hybrid DFT (HSE06) gives a neutral Se monovacancy in a sheet of SnSe2 (tin(IV) selenide) (supercell size: 36 atoms) a calculated widest gap near the Fermi level of 1.163 eV, a calculated gap between filled and empty levels of 0.000 eV, a net spin moment of the cell of 0.000 μB and a largest spin moment on one atom of 0.000 μB.
mBJ gives a neutral Li interstitial in cubic SrF2 [Fm-3m] (24-atom cell) a calculated widest gap near the Fermi level of 8.132 eV and a calculated gap between filled and empty levels of 0.000 eV.
DFT-LDA gives a Sb-for-Si substitution in Cd2GeSiO6 [R3, rhombohedral] (1 of 4 replaced) a calculated widest gap near the Fermi level of 1.549 eV and a calculated gap between filled and empty levels of 0.000 eV.
DFT (r2SCAN) predicts that Zn substituting for In (5-fold site) in gamma-In2Se3 [P61] (1 in 12) has a calculated widest gap near the Fermi level of 1.372 eV and a calculated gap between filled and empty levels of 0.000 eV. When undoped In2Se3 (γ, P61) is measured, the band gap is 1.81 eV.
PBE+D3 predicts that willemite-II trisilicon tetranitride has a calculated widest gap near the Fermi level of 4.102 eV and a calculated gap between filled and empty levels of 4.102 eV. Experimentally, Si3N4 (amorphous) has a band gap of 5.0 eV (stoichiometric).
hybrid DFT (HSE06) predicts that ordered MoS0.5Se1.5 [P3m1, trigonal] has a calculated widest gap near the Fermi level of 1.157 eV and a calculated gap between filled and empty levels of 1.157 eV.
WC predicts that InGa3N4 [P3m1] has a calculated widest gap near the Fermi level of 0.580 eV and a calculated gap between filled and empty levels of 0.580 eV. When InGa3N4 (alloy, P63mc) is measured, the band gap is 2.55 eV (film, 105 nm, 295 K, optical transmission).
DFT (PBEsol) gives an Al-for-Si substitution in zinc-blende Si0.5Ge0.5 (1 of 16 replaced) a calculated widest gap near the Fermi level of 0.414 eV and a calculated gap between filled and empty levels of 0.000 eV. When Si0.5Ge0.5 (alloy, amorphous) is measured, the optical gap is 1.43 eV (film, hydrogenated a-Si,Ge:H, about 50 at.% Ge, magnetron sputtered, Tauc plot).
PBE0@PBE gives YIn2Ga9N12 [P1, triclinic] a calculated widest gap near the Fermi level of 2.949 eV and a calculated gap between filled and empty levels of 2.949 eV.
DFT (PBE) predicts that an In-for-Si substitution (site 3 of 3) in HfSiC2 [P3m1, trigonal] (1 of 9 replaced) (remark: doubtful: the moment doesn't fit the electron count, so bands are partly filled on this k-mesh) has a calculated widest gap near the Fermi level of 0.607 eV and a calculated gap between filled and empty levels of 0.000 eV.
DFT (PBE) predicts that Cd2Zn2S3Se [P3m1] has a calculated widest gap near the Fermi level of 0.649 eV and a calculated gap between filled and empty levels of 0.649 eV.
DFT (PBEsol) gives a Zn-for-Ga substitution (site 1 of 2) in ordered Ga0.75Al0.25P [P-4m2, tetragonal] (16.7% Zn doping) a calculated widest gap near the Fermi level of 1.341 eV and a calculated gap between filled and empty levels of 0.000 eV.
HSEsol gives a neutral S monovacancy (next to 3 Cd and 1 Zn) in ordered Cd0.5Zn0.5S [P3m1, trigonal] (supercell size: 36 atoms) a calculated widest gap near the Fermi level of 2.801 eV and a calculated gap between filled and empty levels of 2.801 eV.
HSE06@PBE gives a neutral Si antisite on the Ge site (site 1 of 3) in ordered Ge1.5Si1.5N4 [Pm, monoclinic] (supercell size: 28 atoms) a calculated widest gap near the Fermi level of 5.082 eV and a calculated gap between filled and empty levels of 5.082 eV.
PW91 predicts that B2AsSb [P-4m2, tetragonal] (remark: doubtful: the k-points may have missed a band edge, or a crossing of bands) has a calculated widest gap near the Fermi level of 0.942 eV and a calculated gap between filled and empty levels of 0.942 eV.
PBEsol0 predicts that a Se-for-S substitution in CdHgSTe [R3m, rhombohedral] (1 of 7 replaced) has a calculated widest gap near the Fermi level of 0.958 eV and a calculated gap between filled and empty levels of 0.958 eV.